First-principles data

1. hexagonal RbRh$_2$NbO$_6$ (P6$_3$22): r2SCAN+rVV10 formation energy per atom -1.8 eV per atom
2. triclinic BaPb$_3$O$_3$Cl$_2$ (P1): DFT-HSE06 formation energy per atom -1.6 eV per atom
3. orthorhombic ErCrO$_3$ (erbium chromite) (Pnma): DFT-PBE formation energy per atom -2.8 eV per atom
4. KBrF4 (I4/mcm): DFT-PBE formation energy per atom -1.7 eV per atom; vs observed: formation enthalpy -967.4 kJ/mol (quoted from Shagalov's 2010 dissertation)
5. cubic CrBeB$_4$ (F$\bar{4}$3m): DFT-PBE formation energy per atom 0.0 eV per atom
6. NdBi2O4Br (P4/mmm): DFT-PBE formation energy per atom -1.9 eV per atom
7. rhombohedral CdTi(BO$_3$)$_2$ (R$\bar{3}$c): DFT-r2SCAN formation energy per atom -2.6 eV per atom
8. rhombohedral Na$_3$CoF$_6$ (sodium hexafluorocobaltate(III)) (R$\bar{3}$): r2SCAN+U formation energy per atom -2.7 eV per atom
9. cubic TaWMo$_2$ (Fm$\bar{3}$m): DFT-PBE formation energy per atom -0.1 eV per atom
10. monoclinic LaBi(BO$_3$)$_2$ (P2$_1$/m): DFT-PBE formation energy per atom -2.4 eV per atom
11. trigonal V$_3$SeCl$_7$ (P3m1): r2SCAN+U+rVV10 formation energy per atom -1.4 eV per atom
12. orthorhombic GdNBr$_3$ (F222): DFT-r2SCAN formation energy per atom -1.7 eV per atom